Simulation summary

Ni1 Pt1 [R-3m], magnetic ordering: ferromagnetic by SCAN => density of states within about 0.4 eV of the Fermi level 0.964 states/eV per atom, spin polarisation near the Fermi level -53.95 %, largest spin moment on one atom 0.918 μB [experiment: Ni0.5Pt0.5 (alloy, Fm-3m): ordered moment 0.28 μB (for Ni, magnetic diffuse neutron scattering)]
In1 N8 Sc4 Y3 [Pmmm] by r2SCAN+D3(BJ) (remark: without LO-TO splitting) => highest zone-center phonon frequency 677 cm⁻¹
K2GeBr6 [P21/c] by PET-OMat-S (machine-learned potential) => elastic Debye temperature 107.0 K
La1 Lu1 Nb1 O8 Ta1 [P2], +2% (010) biaxial strain, out-of-plane dimension fixed by AM05 => mean electron effective mass 2.45 electron masses
C1 Si1 [Cm] by PBE => shortest distance from Si to another atom 1.903 Å
Co1 Ni2 Ru1 Si8 [Cmmm], at 8 gigapascals by PBE => density of states within about 0.4 eV of the Fermi level 0.258 states/eV per atom
β-MoSi2, +2% (0001) biaxial strain by PET-OMat-S (machine-learned potential) (remark: without LO-TO splitting) => highest zone-center phonon frequency 413 cm⁻¹ [experiment: unstrained MoSi2 (I4/mmm): highest zone-centre phonon 440 cm⁻¹ (Raman scattering)]
C1 Ge1 Si1 Sn1 [Pmm2] by PBE => formation energy 0.43 eV per atom
PbGe2 [P3m1] by PET-OMAD-S (machine-learned potential) => formation energy 0.20 eV per atom
ordered Hg0.5Zn0.5S [R3m] by HSE06 => theoretical smallest direct gap 1.345 eV
Al2 Ga1 [P-3m1] by PBE => lowest optical phonon at the zone centre (negative if imaginary) 63.12 cm⁻¹
ordered Na0.5Li0.5CoO2 [P2/m] by PBE => mean electron effective mass 1.68 electron masses
Ag5 In3 O4 [Cm] by revPBE (remark: doubtful: it includes the strain energy of another functional's geometry) => formation energy -0.18 eV per atom
Pb2SSe [P4/mmm] by PBEsol => volume 27.0 Å³ per atom
Bi2 Sr2 Zn1 [Ibam], +1.2% strain applied along the [001] axis by r2SCAN (remark: doubtful) => density of states within about 0.2 eV of the Fermi level 0.037 states/eV per atom
ordered Sn0.3Ge0.1Si0.6 [R3m] by PBE => formation energy 0.15 eV per atom
Ni3 O4 Zn1 [R-3m], -2% (0001) biaxial strain by rigid-ion Morse (force field) => energy relative to the unstrained cell 9.402 meV/atom, mean in-plane stress, positive in tension -8.499 GPa
S3 Si1 Zn1 [R3c], +1% strain applied along the [0001] axis by PBE => energy relative to the unstrained cell 0.512 meV/atom, uniaxial stress, positive in tension 1.156 GPa
ordered SnS0.5Se1.5 [P3m1] by PET-MAD-S 1.6+D3(BJ) (machine-learned potential) => elastic constant C44 9.44 GPa
O3-NaVS2 [R-3m] by PBE (remark: not the ground state) => density of states within about 0.2 eV of the Fermi level 1.029 states/eV per atom, mean Fermi velocity 0.796 10⁵ m/s, spin polarisation near the Fermi level 100 %, largest spin moment on one atom 2.294 μB
Al2 Lu1 O6 Sc1 [Fm-3m] by PBEsol => bulk modulus 220 GPa
Hf1 N4 Ta1 W2 [Pmm2], Pmm2 chemical order, 67% hetero-pairs by PET-MAD-S 1.6 (machine-learned potential) => energy relative to the Pmm2 order with 44% unlike pairs -19.23 meV/atom
Se1 Te2 Zn3 [C222] by MACE-MPA-0 (machine-learned potential) => volume 27.7 Å³ per atom
ordered Mg0.25Zn0.75O [Pm] by PBEsol => hole mass (harmonic mean over directions) 0.626 m_e